Simulation summary

Compound; Symmetry; System; Functional; Remark; Result; experiment
SnSi5; Imm2; -; PBEsol; -; volume 22 Å³/atom; -
Sn2Hg3Se4Te; I4mm; -; PET-MAD-S 1.6 (machine-learned potential); -; elastic constant C44 14.29 GPa; -
LaBa2SbO6; R-3; biaxial ε∥ = +2%, (0001) plane; PBE; -; "lattice constant a 6.309 Å; lattice constant c 14.69 Å; density 6.209 g/cm³; mean distance to the nearest neighbour 2.235 Å; shortest distance from Ba to its first shell of neighbours 2.827 Å; longest distance from Ba to its first shell of neighbours 2.827 Å"; -
BeSe; Fm-3m; -; GFN1-xTB (tight binding); -; "shear modulus (Hill average) 86.49 GPa; Young's modulus (Hill average) 201.4 GPa; energy relative to the zinc blende structure 754.6 meV/atom; Poisson's ratio (Hill average) 0.164; longitudinal speed of sound in a polycrystal 6.651 km/s; transverse speed of sound in a polycrystal 4.215 km/s"; -
Pb2Cs2Cl3Br3; P-4m2; -; PBE; -; volume 41 Å³/atom; -
CdSnO2; P4mm; at 2 GPa; CHGNet 0.3.0+D3(BJ) (machine-learned potential); doubtful: it relaxed to a cell whose proportions differ from the given one's by over 8%; lowest optical phonon at the zone centre (negative if imaginary) 94.65 cm⁻¹; -
Pb2Fe2Lu; I4/mmm; -; SevenNet-0 (machine-learned potential); doubtful: it relaxed to a cell whose proportions differ from the given one's by over 8%; bulk modulus 70 GPa; -
inverse Heusler Mn2CoSi; F-43m; -; PBE; doubtful; volume 11 Å³/atom; -
Pt3Se2Te4; C2/m; C2/m chemical order, 44% hetero-pairs; optB88-vdW; -; density of states within about 0.2 eV of the Fermi level 0.338 states/eV per atom; -
NbTl3Se4; I-43m; biaxial ε∥ = -2%, (110) plane; PBE; -; volume 32 Å³/atom; -
Nb2LiKO6; C2; biaxial ε∥ = +2.4%, (001) plane; PET-MAD-S 1.6 (machine-learned potential); -; volume 14 Å³/atom; -
PbGe2SiO8; Cmmm; using the SnGe2SiO8 cell parameters; HSE06@PBE; -; computed smallest direct gap 3.048 eV; -
SrCaHf2O6; I-42m; -3.6% biaxial strain in the (001) plane; PBEsol; -; electron effective mass 1.04 m_e; -
MnTaC; I-4m2; -; r2SCAN; "not the ground state; doubtful: it includes the strain energy of another functional's geometry"; formation energy -0.1 eV/atom; -
Zr2TiVSi4; Pmm2; at 12 GPa; LDA; -; density of states within about 0.2 eV of the Fermi level 0.502 states/eV per atom; -
PtMn; P4/mmm; -; PBE; not the ground state; magnetic moment 2.2 μB/atom; -
GaAlN2; P3m1; -; GW (G₀W₀@PBE); -; computed smallest direct gap 3.820 eV; -
CoZnO2; Cm; -; BLYP; -; magnetic moment 0.8 μB/atom; -
Mg3CaH8; Immm; 3 GPa; r2SCAN0; -; computed band gap 4.8 eV; -
AlYO3; R-3c; -; PBEsol; -; "lowest optical phonon at the zone centre (negative if imaginary) 12.66 cm⁻¹; mean electronic relative permittivity 4.278"; AlYO3 (orthorhombic distorted perovskite (Pbnm), Pnma): electronic permittivity = 3.625 (single crystal, along b, 300 K, spectroscopic ellipsometry)
GeBiSbTe4; -; two-dimensional crystal, -2% in-plane uniaxial strain perpendicular to the shortest lattice vector; HSE06; -; computed smallest direct gap 0.803 eV; -
Al4In2PAs5; Cm; -; HSE06@PBE; -; computed band gap 2.0 eV; -
MoTiS2Se2; P3m1; +1.5% strain along [11-20], no Poisson relaxation; GFN1-xTB (tight binding); doubtful: it relaxed to a cell whose proportions differ from the given one's by over 8%; "density of states within about 0.4 eV of the Fermi level 0.466 states/eV per atom; energy relative to the unstrained cell 1.735 meV/atom; uniaxial stress, positive in tension 1.758 GPa"; -
NiLiO2; C2/m; biaxial ε∥ = +4.5%, (100) plane; WC; -; "density of states within about 0.2 eV of the Fermi level 0.583 states/eV per atom; mean Fermi velocity 1.648 10⁵ m/s; spin polarisation near the Fermi level 99.97 %; largest spin moment on one atom 0.774 μB"; -